wurtzite MgTe (P63mc), +0.8% uniaxial strain along [0001]
functional: MACE-MPA-0 (machine-learned potential)
mean atomic volume: 34.6 Å3/atom
lab value: unstrained MgTe (P63mc): volume 32.42 Å³/atom (diffraction)

Ga2SbAs (Pmm2)
functional: MACE-MPA-0 (machine-learned potential)
mean atomic volume: 26.7 Å3/atom

Fe5 Sc1 (P6/mmm, no. 191), pressurized to 4 GPa
functional: DFT (PBE)
mean atomic volume: 12.9 Å3/atom

Ba1 Hf2 O6 Sr1 (P4/mmm, no. 123)
functional: DFT (PBE)
mean atomic volume: 14.5 Å3/atom

B2 N1 P1 (P4̄m2, no. 115)
functional: PBEsol+D3
mean atomic volume: 8.5 Å3/atom

Bi2 Se1 (P3̄m1, no. 164), +2.4% strain applied along the [112̄0] axis
functional: GFN1-xTB (tight binding)
remark: doubtful: it relaxed to a cell whose proportions differ from the given one's by over 8%
mean atomic volume: 28.6 Å3/atom

Ag2 Pr1 Si2 (I4/mmm, no. 139)
functional: DFT (PBE)
mean atomic volume: 19.4 Å3/atom
lab value: volume 19.15 Å³/atom (diffraction)

Pb1 Ti3 (P6₃/mmc, no. 194)
functional: DFT (PBE)
mean atomic volume: 18.9 Å3/atom

Cl2 Mg1 P2 Ti2 (Cm, no. 8)
functional: DFT (PBEsol)
mean atomic volume: 18.6 Å3/atom

In8 S1 Se6 Te1 (Cm, no. 8), +1.6% biaxial strain parallel to (100)
functional: PBE+D3(BJ)
mean atomic volume: 30.3 Å3/atom

monoclinic ZrO2 (P21/c), -1.5% biaxial strain in the (010) plane
functional: rigid-ion Morse (force field)
mean atomic volume: 11.6 Å3/atom
lab value: unstrained ZrO2 (P21/c): volume 11.73 Å³/atom (298 K, diffraction)

rutile hafnium(IV) oxide, -1.5% biaxial strain parallel to (001)
functional: DFT-LDA
mean atomic volume: 11.8 Å3/atom
lab value: unstrained HfO2 (P21/c): volume 11.53 Å³/atom (diffraction)

Cu1 Ge1 In1 Se4 (I4̄, no. 82)
functional: SevenNet-0+D3(BJ) (machine-learned potential)
mean atomic volume: 24.8 Å3/atom

gallium monophosphide (GaP) (P6₃/mmc, no. 194)
functional: r²SCAN+rVV10
mean atomic volume: 24.7 Å3/atom
lab value: GaP (F-43m): volume 20.24 Å³/atom (diffraction)

TiSi (Cmmm), +0.8% uniaxial strain along [001]
functional: DFT (PBEsol)
mean atomic volume: 14.1 Å3/atom

H8 In1 N4 Rb1 (P4/n, no. 85), -1.5% biaxial strain parallel to (001)
functional: PET-MAD-S 1.6+D3(BJ) (machine-learned potential)
mean atomic volume: 11.0 Å3/atom